Task: estimate the AM05 result for MnS2 (space group Pnnm) (-0.75% uniaxial strain along [100]).
Answer: volume per atom 13.4 Å^3/atom
Measurements on unstrained MnS2 (Pa-3) find a volume of 18.76 Å³/atom (diffraction).

Task: estimate the PBE+U result for FeZnS3O8 (space group C2).
Answer: volume per atom 15.7 Å^3/atom

Q: What does AM05 give for Ge5Si3 (space group P3m1, #156) (+1% equibiaxial strain in (0001))?
A: The volume per atom is 22.2 Å^3/atom.

Task: estimate the DFT (LDA) result for GeSiS2Se2 (space group C2, #5).
Answer: volume per atom 23.2 Å^3/atom

Task: estimate the PET-OMat-S+D3(BJ) (machine-learned potential) result for SiC3 (space group P-6m2, #187).
Answer: volume per atom 11.7 Å^3/atom

Q: What does DFT-PBE give for GaAl5P3As3 (space group Cm, #8)?
A: The volume per atom is 22.2 Å^3/atom.

Q: What does r2SCAN+rVV10 give for β-TiPt?
A: The volume per atom is 15.7 Å^3/atom.
In the lab, it shows a volume of 16.26 Å³/atom (diffraction).

Task: estimate the DFT-PBE result for TiSnS2Se2 (space group Cm, #8) (uniaxial [100] strain of -1.2%).
Answer: volume per atom 24.1 Å^3/atom

Task: estimate the DFT-PBEsol result for HfCo2NiSi4 (space group Pm).
Answer: volume per atom 12.8 Å^3/atom

Task: estimate the SevenNet-0 (machine-learned potential) result for CuPt-ordered InGaAs2 (space group R3m, #160).
Answer: volume per atom 26.8 Å^3/atom

Q: What does DFT-PBEsol give for Ag2GeWSe6 (space group R3, #146)?
A: The volume per atom is 22.1 Å^3/atom.

Q: What does DFT (r2SCAN) give for Be3Ga (space group P-6m2, #187)?
A: The volume per atom is 11.1 Å^3/atom.

Task: estimate the MACE-MPA-0 (machine-learned potential) result for PbC3O8 (space group Cmmm).
Answer: volume per atom 10.4 Å^3/atom

Q: What does DFT-PBE give for BaNiS2 (space group P4/nmm, #129)?
A: The volume per atom is 21.7 Å^3/atom.
Experimentally, it has a volume of 21.82 Å³/atom (diffraction).

Q: What does PET-OMat-S (machine-learned potential) give for double perovskite Ba2LiOsO6 (+1.5% equibiaxial strain in (111))?
A: The volume per atom is 14.1 Å^3/atom.
Experimentally, unstrained Ba2LiOsO6 (Fm-3m) has a volume of 13.31 Å³/atom (diffraction).

Task: estimate the DFT (r2SCAN) result for ScBa2Cu3O7 (space group Pmmm, #47).
Answer: volume per atom 12.8 Å^3/atom